Within SCAN, CaBi2 (Cmcm) is found to have a cell volume per atom of 30.4 Å3/atom. Experimentally, it has a volume of 30.82 Å³/atom (diffraction).
Within r²SCAN+rVV10, Pd2ZrSn (Fm-3m) is found to have a lattice constant a of 6.568 Å. Experiment gives it a = 6.561 Å (cubic MnCu2Al-type full Heusler, 300 K, powder XRD).
orthorhombic stannous sulfide (Pnma) (at the r2SCAN+rVV10 geometry) was studied in DFT-PBEsol (remark: on the structure from r²SCAN+rVV10, of the electrons alone, at long wavelengths), where its refraction index equals 3.83 and its birefringence δ equals 0.262. In experiments on SnS (Pnma), the refractive index is 3.6 (single crystal, doped, infrared reflectivity).
Within rev-vdW-DF2, rock-salt BaSe (Fm-3m) is found to have a C33 of 92.4 GPa, a C44 of 15.1 GPa and a C66 of 15.1 GPa.
TeI4 (I41/amd) was studied in MS2, where its cell volume per atom equals 45.9 Å3/atom.
Within DFT-PBEsol, TiBr2 (P-3m1) (remark: it relaxed far from the starting structure) is found to have a spin moment per Ti atom of 0.66 μB.
Na2In2GeS6 (Cc) was studied in r²SCAN+D4, where its formation enthalpy equals -0.93 eV/atom.
rhombohedral perovskite cesium trichlorogermanate was studied in MS2, where its cell volume per atom equals 32.4 Å3/atom.